{"formula": "Hf₆Ta₂PbSnB₁₄", "sg": "P3m1, no. 156", "xc": "DFT-r2SCAN", "volume per atom [Å3/atom]": 11.5}
{"formula": "Nb₂₀C₁₅O₄", "sg": "P2/m, no. 10", "xc": "DFT-r2SCAN", "volume per atom [Å3/atom]": 12.2}
{"formula": "Na₁₂Nb₄O₁₅(O₂)", "sg": "Cm, no. 8", "xc": "DFT-HSE06", "ΔH_f [eV atom⁻¹]": -2.17}
{"formula": "K2NiTe2", "sg": "Immm", "xc": "r²SCAN+rVV10", "net spin moment [μB/atom]": 0.00}
{"formula": "CaNiAs₂", "sg": "Cmcm, no. 63", "xc": "DFT-r2SCAN", "volume per atom [Å3/atom]": 18.7}
{"formula": "Ra2Hf6N9", "sg": "P-1", "xc": "DFT-r2SCAN", "bulk modulus B_0 [GPa]": 132}
{"formula": "(1̄11)-oriented CsAlAs₂Se₅ surface", "sg": "P1, no. 1", "xc": "DFT-r2SCAN", "surface energy γ [J m-2]": 0.32}
{"formula": "Lu₂HfS₅", "sg": "C2/m, no. 12", "xc": "r²SCAN+D4", "D_calc [g/cm³]": 5.95, "energy relative to the most stable decomposition products [meV atom⁻¹]": 31}
{"formula": "Sr₃PbSe₄", "sg": "Pm3̄m, no. 221", "xc": "r²SCAN+rVV10, harmonic", "min. optical phonon freq. at Γ (DFT-r2SCAN, neg. if imag.) [cm^-1]": 25, "highest Γ-point phonon frequency without LO-TO splitting (r2SCAN) [cm^-1]": 157, "r2SCAN frequency of the softest cell-doubling mode (imaginary shown as negative) [cm^-1]": 26, "r2SCAN imaginary soft-mode frequency (most negative value, 0 if none) [cm^-1]": 0, "upper limit of the r2SCAN phonon spectrum [cm^-1]": 192, "mean phonon wavenumber at the r²SCAN level [cm^-1]": 110}
{"formula": "BaHfSi₃O₉", "sg": "P6̄c2, no. 188", "xc": "an estimate of Ce³⁺'s light (PBEsol ΔSCF and a learned potential's force constants)", "Ce(III) luminescence Stokes shift (est.) [eV]": 0.31, "predicted full width at half maximum of each of the two Ce³⁺ emission sub-bands at 300 K [meV]": 227}
{"formula": "Ag₂HgGeSe₃S", "sg": "Cm, no. 8", "xc": "DFT-HSE06", "computed minimum direct band gap [eV]": 0.83}
{"formula": "(111)-oriented LiSn₄S₈ surface", "sg": "F4̄3m, no. 216", "xc": "DFT-r2SCAN", "surface energy γ [J m-2]": 0.15}
{"formula": "(001)-oriented iron platinum surface", "sg": "P4/nmm, no. 129", "case": "slab: large", "xc": "DFT-r2SCAN", "energy of fluorine adsorption with the regularized-restored SCAN (r²SCAN) functional [eV]": 0.30}
{"formula": "ZnInAlSnN₄", "sg": "Pc, no. 7", "xc": "G0W0 with spin-orbit coupling", "computed E_g [eV]": 2.25}
{"formula": "Ag₃PbZn₂O₆", "sg": "C2/m, no. 12", "xc": "r²SCANh", "ΔH_f [eV atom⁻¹]": -0.80}
{"formula": "OsSi₄P₄", "sg": "P1, no. 1", "xc": "DFT-r2SCAN", "ΔH_f [eV atom⁻¹]": -0.38}
{"formula": "(112̄0)-oriented NaCu₃Zr₂O₆ surface", "sg": "P6₃/mcm, no. 193", "xc": "DFT-r2SCAN", "IP [eV]": 5.04}
{"formula": "Sr₂NiSi₂", "sg": "C2/m, no. 12", "xc": "DFT-r2SCAN", "net spin moment [μB/atom]": 0.00}
{"formula": "K₂Zn₂ZrS₅", "sg": "Cmc2₁, no. 36", "xc": "DFT-r2SCAN", "bulk modulus B_0 [GPa]": 35}
{"formula": "FeCoGa₆", "sg": "Cmmm, no. 65", "xc": "DFT-PBEsol", "computed E_g [eV]": 0.00}
{"formula": "LaRhAsO", "sg": "P4/nmm, no. 129", "xc": "DFT-r2SCAN", "bulk modulus B_0 [GPa]": 97}
{"formula": "Mg₂FeTi₃N₆", "sg": "C2/m, no. 12", "xc": "DFT-r2SCAN", "modulus of rigidity [GPa]": 164, "Young's modulus of elasticity [GPa]": 397}
{"formula": "Pd₃Cu₂", "sg": "I4/mmm, no. 139", "xc": "DFT-r2SCAN", "ΔH_f [eV atom⁻¹]": -0.09}
{"formula": "MgCd₃Sb₈Si₂Br₁₆", "sg": "P3m1, no. 156", "xc": "rev-vdW-DF2", "net spin moment [μB/atom]": 0.00}
{"formula": "WRe", "sg": "Amm2, no. 38", "xc": "DFT-r2SCAN", "bulk modulus B_0 [GPa]": 349}
{"formula": "Zn₃Ta₄O₁₃", "sg": "P1̄, no. 2", "xc": "DFT-r2SCAN", "D_calc [g/cm³]": 8.14, "energy relative to the most stable decomposition products [meV atom⁻¹]": 34, "cohesive energy [eV atom⁻¹]": 6.30}
{"formula": "CaTiN₂", "sg": "Cmc2₁, no. 36", "xc": "DFT-r2SCAN", "D_calc [g/cm³]": 3.49, "energy relative to the most stable decomposition products [meV atom⁻¹]": 34, "cohesive energy [eV atom⁻¹]": 5.69}
{"formula": "Cu3Zn2Al3", "sg": "R-3m", "xc": "DFT-r2SCAN", "computed E_g [eV]": 0.00}
{"formula": "(110)-oriented PdInSn surface", "sg": "F4̄3m, no. 216", "xc": "DFT-r2SCAN", "surface energy γ [J m-2]": 0.80}
{"formula": "Si2O3", "sg": "R-3c", "xc": "DFT-r2SCAN", "net spin moment [μB/atom]": 0.00}
{"formula": "Fr2Li11Bi3Te2", "sg": "R3m", "xc": "r²SCAN+D4", "net spin moment [μB/atom]": 0.00}
{"formula": "CsAlTa₈SiTe₈", "sg": "P4, no. 75", "xc": "r²SCAN+rVV10", "volume per atom [Å3/atom]": 27.1}